Within rev-vdW-DF2, BiCsPd in P2$_{1}$/m is found to have a barrier to sliding of 5.60 meV/Å² and a barrier to sliding, at the harder gap if there are two of 5.60 meV/Å².
S$_{3}$ScY in Pnma was studied in r²SCAN, where its computed least direct gap equals 2.26 eV.
AlFe$_{2}$GeSi in Pmma was studied in r²SCAN, where its net magnetic moment equals 0.00 μB/atom.
Ge$_{8}$Si$_{7}$Sn$_{16}$Tc in P-4 was studied in r²SCAN, where its density equals 5.10 g/cm³ and its cohesive energy equals 3.64 eV/atom.
Within r²SCAN, H$_{2}$OZn in P2$_{1}$ is found to have an electronic permittivity by r2SCAN of 2.97.
Within r²SCAN+rVV10, Bi$_{3}$Ga$_{5}$O$_{12}$ in C2/c is found to have a density of 7.69 g/cm³, an energy above competing phases of 130 meV/atom and a cohesive energy of 4.58 eV/atom.
CsScTe3 in Cmcm was studied in r²SCAN+rVV10, where its net magnetic moment equals 0.00 μB/atom.
Within HSE, BeHO$_{5}$PSr in P2$_{1}$/c is found to have a formation energy of -2.62 eV/atom.
FeMgO$_{2}$ in P2$_{1}$/c was studied in r²SCAN+U, where its formation energy equals -2.24 eV/atom.
Within DD-RSH-CAM with spin-orbit coupling, Li2Sr3CaY2Mg10N12 in C2/m is found to have a computed band gap of 3.69 eV.
Within r²SCAN, O$_{6}$SnTa$_{3}$ in P6$_{3}$ is found to have a volume of 14.1 Å³/atom.
Within r²SCAN, Hf3Ir2CuInSb2 in Imm2 is found to have a formation energy of -0.75 eV/atom.
Sc8As3Se4 in C2/m was studied in r²SCAN, where its bulk modulus equals 83 GPa.
In experiments on Ga2S3 (Cc), the bulk modulus is 49 GPa (powder, high-pressure X-ray diffraction data of Lai et al.). Within r²SCAN+rVV10, Ga$_{2}$S$_{3}$ in P-3m1 is found to have a bulk modulus of 42 GPa.
Au$_{3}$Se$_{4}$Ta in P-43m was studied in r²SCAN+rVV10, where its volume equals 27.2 Å³/atom.
Ge$_{2}$Pd in Pnnm was studied in r²SCAN, where its shear modulus equals 47 GPa and its Young's modulus equals 125 GPa.
Within r²SCAN+D4, a (11-21)-oriented ITe surface in P-3m1 is found to have a surface energy of 0.18 J/m2.
Mg$_{2}$N$_{5}$SbSc$_{2}$ in P-1 was studied in r²SCAN+rVV10, where its net magnetic moment equals 0.00 μB/atom.
Within r²SCAN, Sc8Hf6N9 in R-3m is found to have a formation energy of -1.69 eV/atom.
The (112) surface of Li2CuAlP2 in P-4m2 was studied in r²SCAN, where its surface energy equals 0.73 J/m2.
Within r²SCAN+rVV10, the (1-10) surface of Rb22Zn5As10O in P-1 is found to have a surface energy of 0.26 J/m2.
a (21-31)-oriented Ir$_{3}$Ni$_{2}$Th surface in P6/mmm (non-spin-polarized) was studied in r²SCAN, where its surface energy equals 2.40 J/m2.
The (100) surface of CdSe in Fm-3m was studied in r²SCAN, where its surface energy equals 0.27 J/m2.
Within HSE, GeHf$_{3}$O$_{8}$ in I-42m is found to have a net magnetic moment of 0.00 μB/atom.
Within r²SCAN, AlCuNiZn in F-43m is found to have a shear modulus of 56 GPa and a Young's modulus of 150 GPa.
The (10-12) surface of Mg2CdS3 in P-3m1 was studied in r²SCAN, where its ionization energy equals 5.56 eV.
CoCr3Cl12 in C2/m was studied in r²SCAN+U+rVV10, where its formation energy equals -1.25 eV/atom.
Within r²SCAN, VW3C2 in Pc is found to have a density of 14.40 g/cm³, an energy above competing phases of 77 meV/atom, a cohesive energy of 7.49 eV/atom and a states at Fermi level of 0.48 per eV per atom.
Co$_{2}$CuSn$_{3}$Zr$_{3}$ in Imm2 was studied in r²SCAN, where its largest atomic moment equals 0.83 μB, its magnetisation equals 0.00 T, its size of the spin polarisation at Fermi level equals 0.00 % and its lead of parallel spins over the best other order equals -12 meV per magnetic atom.
Within r²SCAN, In$_{2}$N$_{2}$Zr$_{3}$ in R-3m is found to have a volume of 16.9 Å³/atom.
Within r²SCAN, La$_{2}$O$_{7}$Po$_{2}$ in Fd-3m is found to have a density of 7.64 g/cm³, an energy above competing phases of -31 meV/atom and a cohesive energy of 5.21 eV/atom.
When O2Zr (P21/c) is measured, the band gap is 5.3 eV. monoclinic O$_{2}$Zr was studied in G0W0 with spin-orbit coupling, where its computed band gap equals 5.57 eV.